Computed values

According to PET-MAD-S 1.6+D3(BJ) (machine-learned potential), a sheet of ZrPt₂S₂Se₄ [Cm] (4 layers thick) has a cleaving energy of 0.47 J m⁻².

According to r2SCAN, a neutral Ag vacancy in CsAgSe4 [P212121] (24-atom cell) has a computed widest gap in the density of states around EF of 1.304 eV and a computed occupied-unoccupied gap of 0.000 eV. When undoped CsAgSe4 (P212121) is measured, the band gap is 1.63 eV (optical diffuse reflectance).

According to rVV10, HfTaNbWC4 [Cm] (remark: doubtful: it includes the strain energy of another functional's geometry) has an E_mix (ref. HfNb₂WC₄ and HfTa₂WC₄, both Cm) of -1.535 meV per atom.

According to PBEsol, Zr₂Ta₃Ge₄ [P2₁/c] has a bulk modulus B of 177 GPa.

At the r2SCAN+SOC level, the Au₂Pd₃Sn₂(001) surface [C2/m] (d_slab = 19.6 Å) shows a surface formation energy of 0.90 J m⁻².

At the r2SCAN+D4 level, a neutral Al-on-Ga antisite (4-fold site) in Ca2ZnGa3Al4 [P-4m2] (30-atom cell) shows a near-Fermi-level density of states (DOS, window half-width ≈ 0.4 eV) of 0.226 states/eV per atom.

At the BEEF-vdW level, a (110) film of ScPtAgZn (~9 Å thick) shows a workfunction of 4.25 eV.

At the DD-RSH-CAM level, Ge at the Bi position (GeBi) in Ca₄BiTe₂I [I4/mmm] (1 of 4 replaced) (remark: doubtful) shows a computed widest gap in the density of states around EF of 0.858 eV and a computed occupied-unoccupied gap of 0.858 eV.

According to PBEsol, the ordered In₀.₂₅Al₀.₇₅P₀.₅As₀.₅(11-20) surface [R3m] (d_slab = 4.0 Å) has a surface formation energy of 0.66 J m⁻².

At the PET-OMAD-S (machine-learned potential) level, Ca₄Zn₂N₂BiSb [I4/mmm] shows a shear modulus (VRH average) of 52.88 GPa, an E_Hill of 126.4 GPa, a maximum zone-centre phonon frequency ω_max of the modelled cell of 446.0 cm^-1, an E_mix (ref. Ca₂ZnNSb and Ca₂ZnNBi, both P4/mmm) of 0.775 meV per atom, a Poisson's ratio (Hill) of 0.195 and a polycrystalline longitudinal elastic wave velocity vl of 5.042 km s⁻¹.

According to HSE06, SrTiO3 [P21/m] has a computed Eg^dir of 5.894 eV. When SrTiO3 (cubic perovskite, Pm-3m) is measured, the smallest direct gap is 3.75 eV.

According to MACE-MPA-0 (machine-learned potential), RhAl₂ [Fm-3m] has an average volume per atom of 16.8 Å³ per atom.